Sn3Si (space group P3m1) | DFT-LDA | mean density of states in a window of roughly ±0.2 eV centred on EF 0.106 states/eV per atom
WMoB4 (space group No. 187) | GGA-PBE | a-axis length 3.021 Å | unit-cell parameter c 14.01 Å | ρ 9.687 g/cm^3 | average nearest-neighbor distance 1.941 Å
Sr3NCl3 (space group No. 221) | RPBE+D3 | directional harmonic mean hole mass ⟨1/mh*⟩⁻¹ 0.554 mₑ
tetragonal molybdenum digermanide | GGA-PBEsol | formation energy from the elements -0.24 eV atom⁻¹
SnSi2N4 (space group No. 74) | r2SCAN+rVV10 | electron effective mass 0.37 mₑ
lithium hydride (space group No. 225) | GGA-PBE | average volume per atom 8.0 A^3/atom; vs lab value: volume 8.16 Å³/atom (diffraction)
antiperovskite Sc3AlC | GGA-PBE | bulk modulus K 102 GPa
bromargyrite (silver bromide), at 3 GPa | HSE06@PBE | theoretical min. direct gap 3.817 eV; vs lab value: AgBr (phase not stated) at ambient pressure: smallest direct gap 4.44 eV (4.2 K, exciton peak plus binding energy, optical absorption)